[PBE+D3(BJ)] chalcopyrite CdSnAs₂: elastic constant C44 = 30.65 GPa, Poisson's ratio (Hill average) = 0.311, longitudinal speed of sound in a polycrystal = 3.860 km/s, transverse speed of sound in a polycrystal = 2.020 km/s, elastic Debye temperature = 219.9 K; vs lab value: transverse speed of sound = 2.06 km/s, Debye temperature = 223 K (from elastic constants)
[PET-OMat-S (machine-learned potential)] monoclinic Pt₂NiIn [No. 12]: volume = 15.7 Å³/atom
[GGA-PBEsol] Ca2MgH4Sb2O10 [P-1] (remark: doubtful): hole mass (harmonic mean over directions) = 4.088 m_e
[SevenNet-0 (machine-learned potential)] hexagonal TlBiS₂ [No. 194]: volume = 27.9 Å³/atom; vs lab value: TlBiS2 (R-3m): volume = 26.59 Å³/atom (295 K, diffraction)
[GGA-PBEsol] hexagonal RbPb₂PBr₂ [No. 187], biaxial ε∥ = -2%, (0001) plane: volume = 30.5 Å³/atom
[PET-OMAD-S (machine-learned potential)] HfPd [Cmcm], on the lattice of HfAl: lowest optical phonon at the zone centre (negative if imaginary) = 84.44 cm⁻¹
[LAK] Y2ScInN4 [R3m]: hole mass (harmonic mean over directions) = 0.464 m_e
[r²SCAN] Cs2Fe2As2O9 [P-1]: net moment = 0.00 μB/atom